HSE06 hybrid DFT predicts that vacancy-ordered double perovskite Cs2TeBr6 (Fm-3m) has a theoretical widest gap near the Fermi level of 2.796 eV and a theoretical gap between filled and empty levels of 2.796 eV. As measured, Cs2TeBr6 (Fm-3m) has an optical gap of 2.68 eV (powder, UV-visible absorption).
GGA-PBEsol gives BiSb3S6 (P21/m) a formation energy of -0.32 eV per atom.
HSE06 hybrid DFT predicts that neutral antisite P on the Mg sublattice in AgMgP (F4̄3m) (24 atoms per supercell) (remark: doubtful) has a net spin moment of the cell of 0.000 μB and a largest spin moment on one atom of 0.000 μB.
r2SCAN meta-GGA predicts that InPd4Bi3 (Imm2) has a formation energy of -0.34 eV per atom.